LDA gives fluorite-type In2Au a cell volume per atom of 22.5 Å³ per atom. When it is measured, the volume is 22.91 Å³/atom (diffraction).
r2SCAN gives AgLi3Cl4 [R3m] (+1% isotropic strain within the (0001) plane) a lowest Γ-point phonon frequency excluding acoustic modes (imaginary reported as negative) of 21.79 cm-1, a mean high-frequency relative permittivity of 2.653, a long-wavelength refractive index n∞ averaged over polarisation directions of 1.629 and a birefringence (ne − no) of 0.000.
MACE-MPA-0 (machine-learned potential) predicts that MgCdInBi [Pmmm] (remark: doubtful: it relaxed to a cell whose proportions differ from the given one's by over 8%; without LO-TO splitting) has a highest Γ-point phonon frequency of 153 cm-1.
r2SCAN predicts that CuBa2O3 [Immm] (under uniaxial strain of -1% in the [001] direction) has a first-shell Cu bond distance (max.) of 2.064 Å and a mean transverse normal strain of 0.312 %.